baryte-type CsMnO4: theory against experiment

Density
- calculated, DFT-HSE06: 3.418 g/cm³
- experiment: 3.6 g/cm³
- experiment: 3.579 g/cm³ (orthorhombic)
- experiment: 3.597 g/cm³ (orthorhombic)

Volume
- calculated, DFT-HSE06: 20.39 Å³/atom
- calculated, r2SCAN+rVV10: 18.18 Å³/atom
- calculated, DFT-PBEsol: 18.81 Å³/atom
- calculated, DFT-r2SCAN: 19.22 Å³/atom
- experiment: 19.32 Å³/atom (diffraction)